First-principles data

| crystal | symmetry | system | theory | remark | result | experimental value |
|---|---|---|---|---|---|---|
| indium copper manganese sulfide (In2CuMnS4) | Amm2 | - | HSE06 | doubtful: it includes the strain energy of another functional's geometry | ΔEf -0.58 eV per atom | - |
| yttrium scandium aluminum carbide (YSc2AlC) | P4/mmm | - | r2SCAN | - | cell length a 4.542 Å; cell length c 4.837 Å; density ρ 3.625 g cm⁻³; ⟨dNN⟩ 2.489 Å | - |
| scandium gallium yttrium nitride (ScGa2YN4) | Pmm2 | - | MACE-MPA-0 (machine-learned potential) | - | ΔEf -0.92 eV per atom | - |
| yttrium scandium indium nitride (YSc2In2N5) | R3m | +1% uniaxial strain along [0001] | MACE-MPA-0 (machine-learned potential) | - | E_strain 1.238 meV per atom; uniaxial stress (+ tensile, − compressive) 3.104 GPa | - |
| Hg2CuTi-type Mn2CoGe | - | +3.6% uniaxial strain along [110], other dimensions held | r2SCAN | - | N(E) within ~0.2 eV of EF 0.986 states/eV per atom; Fermi velocity averaged over the Fermi surface 2.649 10⁵ m/s; spin polarization near the Fermi level -56.15 %; max. atomic spin moment ms 3.221 μ_B | - |
| LaCoIr | Imma | at 10 GPa | r2SCAN | - | mean atomic volume 16.5 A^3/atom | - |
| Ru5Pt2Si2Ge2 | P3m1 | at 5 GPa | r2SCAN | - | cell length a 4.051 Å; cell length c 11.24 Å; density ρ 11.40 g cm⁻³; ⟨dNN⟩ 2.465 Å; shortest Pt nearest-neighbour distance 2.532 Å; maximum first-shell Pt–neighbour separation r_max 3.164 Å | - |
| lithium barium copper arsenide (LiBa2CuAs2) | P-6m2 | on the lattice of LiBa2CuP2 | evGW@r2SCAN | - | theoretical lowest direct bandgap 0.912 eV | - |
| lead aluminum niobium oxide (Pb2AlNbO6) | Fm-3m | - | BEEF-vdW | - | lowest optical phonon frequency at Γ (imaginary shown as negative) 45.70 cm⁻¹ | - |
| BAlN2 | Pca21 | +3% biaxial strain in the (001) plane, other dimensions held | r2SCAN | - | theoretical bandgap 4.89 eV | - |
| urea (CH4N2O) | - | at 6 GPa | r2SCAN+D3(BJ) | - | mean atomic volume 7.3 A^3/atom | CH4N2O (P-421m) at ambient pressure: volume 9.11 Å³/atom (293 K, diffraction) |
| 2H-YCuO2 | P63/mmc | - | r2SCANh | - | E_onset (α = 10 μm⁻¹) 3.887 eV; reflectance R at λ = 589 nm 13.29 %; refractive index n (λ = 589 nm) 2.148; extinction coefficient at 589 nm 0.000; refractive index n (λ = 193 nm) 1.790; extinction coefficient at 193 nm 0.434 | - |
| intermetallic UAuCu4 | F-43m | +1.6% uniaxial strain along [001] | PBEsol | not the ground state | mean atomic volume 14.5 A^3/atom | - |
| copper niobium selenide (CuNbSe3) | R-3 | - | LDA | - | ΔEf -0.48 eV per atom | - |
| Sc2Ge2O7 | P43212 | - | PBEsol | - | lowest optical phonon frequency at Γ (imaginary shown as negative) 85.81 cm⁻¹; mean high-frequency relative permittivity 4.250; long-wavelength index of refraction (isotropic average) 2.062; birefringence (ne − no) -0.019 | Sc2Ge2O7 (C2/m): refractive index 1.847 |
| CsLiTeBr4Cl2 | C2 | at 8 GPa | HSE06 | - | density ρ 4.770 g cm⁻³; ⟨dNN⟩ 2.570 Å; shortest Cs nearest-neighbour distance 3.081 Å; maximum first-shell Cs–neighbour separation r_max 3.337 Å; dilatation ΔV/V -32.30 % | - |
| NbMo2S3Se3 | P3m1 | -0.5% uniaxial strain along [1-100] | r2SCAN+rVV10 | - | N(E) within ~0.2 eV of EF 0.302 states/eV per atom | - |
| PbSi5Ge6 | C222 | - | GFN1-xTB (tight binding) | doubtful: the gap is so narrow that the bands may be inverted | CBM effective mass 0.24 m_0 | - |
| barium magnesium nickel phosphide (BaMgNi5P2) | P4/mmm | - | MACE-MPA-0 (machine-learned potential) | - | ΔEf -0.55 eV per atom | - |
| ZrMoS2Te2 | P-6m2 | - | HSE06 | doubtful: it includes the strain energy of another functional's geometry | ΔEf -0.69 eV per atom | - |
| calcium oxide (CaO4) | P2/m | - | LDA | - | lowest optical phonon frequency at Γ (imaginary shown as negative) 77.87 cm⁻¹ | - |
| intermetallic PdAg3 | P63/mmc | - | r2SCAN | - | N(E) within ~0.2 eV of EF 0.275 states/eV per atom | - |
| Au2SbSe | R-3m | - | HSE12s | - | N(E) within ~0.2 eV of EF 0.354 states/eV per atom; Fermi velocity averaged over the Fermi surface 8.742 10⁵ m/s | - |
| hafnium zirconium niobium sulfide (Hf2ZrNbS8) | P3m1 | at 6 GPa | r2SCAN+D3(BJ) | - | cell length a 3.495 Å; cell length c 21.90 Å; density ρ 5.719 g cm⁻³; ⟨dNN⟩ 2.496 Å; shortest Zr nearest-neighbour distance 2.513 Å; maximum first-shell Zr–neighbour separation r_max 2.515 Å | - |